DFT results

Calculations on Ti2IrNiCu2Al2 [P-4m2] with PBEsol yield a density of states within about 0.2 eV of the Fermi level of 0.645 states/eV per atom, a shear modulus (Hill average) of 58.43 GPa, a Young's modulus (Hill average) of 158.1 GPa, an elastic constant C11 of 292.5 GPa, an elastic constant C12 of 78.06 GPa and an elastic constant C13 of 162.9 GPa.
Calculations on BiSb3P4O4 [P1] with rVV10 yield a computed smallest direct gap of 0.849 eV.
With r2SCAN, we obtain for MgSc3Co2 [P4/mmm] (remark: doubtful: two programs disagree under PBEsol) a lattice constant c of 10.93 Å.
With r2SCAN, we obtain for Ba3Zn2As4 [C2/m] a density of 5.521 g/cm³, a mean distance to the nearest neighbour of 2.792 Å, a lattice constant a of 16.95 Å, a lattice constant b of 4.490 Å, a lattice constant c of 7.260 Å and a β of the conventional cell of 113.5 °. As measured, it has a = 16.916, b = 4.497, c = 7.225 Å (single crystal, single-crystal X-ray diffraction, on the paper's own axes).
Calculations on Cs2Na2ZrS3Se [P1] with PBEsol yield a shear modulus (Hill average) of 4.62 GPa, a Young's modulus (Hill average) of 12.31 GPa, a Poisson's ratio (Hill average) of 0.332, a longitudinal speed of sound in a polycrystal of 2.516 km/s and a transverse speed of sound in a polycrystal of 1.261 km/s.
Calculations on MgMoIr2 [P4/mmm] with HSE06 (remark: doubtful: it includes the strain energy of another functional's geometry) yield a formation energy of -0.38 eV/atom.
Calculations on Ge3C [C2/m] with LDA yield a lowest optical phonon at the zone centre (negative if imaginary) of 64.54 cm⁻¹.
With HSE06, we obtain for Sc2AlN3 [I4/mmm] (+1.5% uniaxial strain along [001]) a mean transverse strain of -0.380 %.
Calculations on Na2MgTiSe4 [I-4] (at 1 GPa) with HSE06 yield a computed band gap of 2.86 eV.
With HSEsol, we obtain for Y6Al2O [Fm-3m] (remark: doubtful: the average over energy may be far from the value at the Fermi level itself, and can even change the other way) a density of states within about 0.2 eV of the Fermi level of 0.677 states/eV per atom.
With optB86b-vdW, we obtain for CaCuRuGe2 [I-4m2] a formation energy of -0.39 eV/atom.
Calculations on Li2Ta2SeS3 [P3m1] (+1.5% uniaxial strain along [1-100], other dimensions held) with HSE06 yield a computed band gap of 1.09 eV.